[PBEsol] TeMoO6 (P4/mmm), at 4.5 GPa: average volume per atom = 13.3 Å^3/atom
[MACE-MPA-0 (machine-learned potential)] trigonal YGaN2 (P3m1): average volume per atom = 15.3 Å^3/atom
[LDA] orthorhombic ZrTi2Zn2Sn2 (Fmmm): average volume per atom = 17.4 Å^3/atom
[rigid-ion Morse (force field)] rhombohedral CuScO2: average volume per atom = 12.7 Å^3/atom [experiment: volume 12.75 Å³/atom (diffraction)]
[LDA] tetragonal TiReFeRh (P4mm): average volume per atom = 13.1 Å^3/atom
[GFN1-xTB (tight binding)] trigonal ordered Sn0.25Si0.25Ge0.5 (P3m1), -1% (0001) biaxial strain: average volume per atom = 25.2 Å^3/atom
[PBEsol] 18R-ZnS (R3m): average volume per atom = 19.2 Å^3/atom [experiment: ZnS (4-layer polytype, P63mc): volume 19.81 Å³/atom (diffraction)]
[MACE-MPA-0 (machine-learned potential)] orthorhombic TiW (Cmmm), -3% (001) biaxial strain: average volume per atom = 15.6 Å^3/atom
[r2SCAN] thiospinel CuTi2S4, +1% (001) biaxial strain: average volume per atom = 17.9 Å^3/atom [experiment: unstrained CuTi2S4 (Fd-3m): volume 17.89 Å³/atom (293 K, diffraction)]
[LDA] monoclinic Al3B5As8 (Cm), +1% (010) biaxial strain: average volume per atom = 17.1 Å^3/atom
[LAK] cubic Pb3SnO (Pm-3m): average volume per atom = 27.9 Å^3/atom
[PBEsol] trigonal ordered GaP0.5As0.5 (P3m1), external pressure of 4.5 GPa: average volume per atom = 20.2 Å^3/atom
[r2SCAN] shcherbinaite (V2O5), -3.6% (001) biaxial strain: average volume per atom = 12.6 Å^3/atom [experiment: unstrained V2O5 (Pmmn): volume 12.65 Å³/atom (diffraction)]
[PET-MAD-S 1.6 (machine-learned potential)] rhombohedral TeSO6 (R-3), external pressure of 3 GPa: average volume per atom = 9.3 Å^3/atom
[PBEsol] IrCoAl2 (Fm-3m), -1% uniaxial strain along [111]: average volume per atom = 12.4 Å^3/atom
[PBE] orthorhombic Mn2FeCo3Ni6 (Pmm2), +0.8% (001) biaxial strain: average volume per atom = 11.3 Å^3/atom